{"formula": "thiogallate-type cadmium aluminum selenide", "xc": "HSE06@PBE", "calculated smallest direct gap [eV]": 2.965, "experiment": "band gap 3.08 eV (13 K, optical energy gap)"}
{"formula": "Ti₆RhPd", "sg": "Pm3̄, #200", "xc": "r2SCAN meta-GGA", "density of states within about 0.2 eV of the Fermi level [states/eV per atom]": 1.372}
{"formula": "In₇AlSb₈", "sg": "Pmm2, #25", "xc": "HSE06 hybrid DFT", "calculated band gap [eV]": 0.00}
{"formula": "Ni₃In", "sg": "Pm3̄m, #221", "case": "+3% shear deformation between [001] and [110]", "xc": "PBEsol+DMFT", "largest lasting moment of a d shell in the paramagnet [μB]": 0.202, "largest instantaneous moment of a d shell [μB]": 1.000, "mass enhancement of the quasiparticles": 1.897}
{"formula": "MoNbS4", "sg": "P-6m2", "xc": "DFT-LDA", "formation energy [eV per atom]": -1.16}
{"formula": "MnS", "sg": "I-4m2", "xc": "DFT (PBEsol)", "electron effective mass [electron masses]": 1.96}
{"formula": "Zr₄S₆SeTe", "sg": "P3m1, #156", "case": "same cell size and shape as Pt₄S₆SeTe", "xc": "DFT-LDA", "density of states within about 0.4 eV of the Fermi level [states/eV per atom]": 0.253}
{"formula": "K₂PdHg₂Cl₈", "sg": "C2/m, #12", "xc": "HSE06 hybrid DFT", "lattice constant a [Å]": 11.36, "lattice constant b [Å]": 6.914, "lattice constant c [Å]": 10.12, "density [g/cm³]": 3.789, "mean distance to the nearest neighbour [Å]": 2.467, "β of the conventional cell [°]": 106.5}
{"formula": "BaSrIn₂Sb₂", "sg": "P3̄m1, #164", "xc": "PET-MAD-S 1.6 (machine-learned potential)", "elastic constant C44 [GPa]": 26.17, "Poisson's ratio (Hill average)": 0.304, "longitudinal speed of sound in a polycrystal [km/s]": 3.264, "transverse speed of sound in a polycrystal [km/s]": 1.731, "elastic Debye temperature [K]": 176.5}
{"formula": "Li₁₂As₂BiP", "sg": "Imm2, #44", "case": "-3.6% strain along the [010] axis, no transverse cell relaxation", "xc": "HSE06 hybrid DFT", "calculated smallest direct gap [eV]": 1.934}
{"formula": "HfSnS₂Te₂", "sg": "P3̄m1, #164", "case": "biaxial ε∥ = +2%, (0001) plane", "xc": "r2SCAN+D3(BJ)", "volume [Å³ per atom]": 27.0}
{"formula": "TiPt7", "sg": "I4/mmm", "case": "+1% biaxial strain in the (001) plane", "xc": "DFT (PBEsol)", "volume [Å³ per atom]": 15.0}
{"formula": "MoNb2AlC3", "sg": "R3m", "xc": "r2SCAN meta-GGA", "formation energy [eV per atom]": -0.28}
{"formula": "YMnCoGe₂", "sg": "I4̄m2, #119", "xc": "DFT (PBEsol)", "volume [Å³ per atom]": 15.8}
{"formula": "CaMg₅As₄", "sg": "P3̄m1, #164", "case": "biaxial ε∥ = +1%, (0001) plane", "xc": "r2SCAN meta-GGA", "hole mass (harmonic mean over directions) [m_e]": 0.262, "energy relative to the unstrained cell [meV/atom]": 1.852, "mean in-plane stress, positive in tension [GPa]": 1.341}
{"formula": "NbV₄Rh₅", "sg": "P4/mmm, #123", "case": "+2.4% uniaxial deformation along [100]", "xc": "MACE-MPA-0 (machine-learned potential)", "volume [Å³ per atom]": 14.3}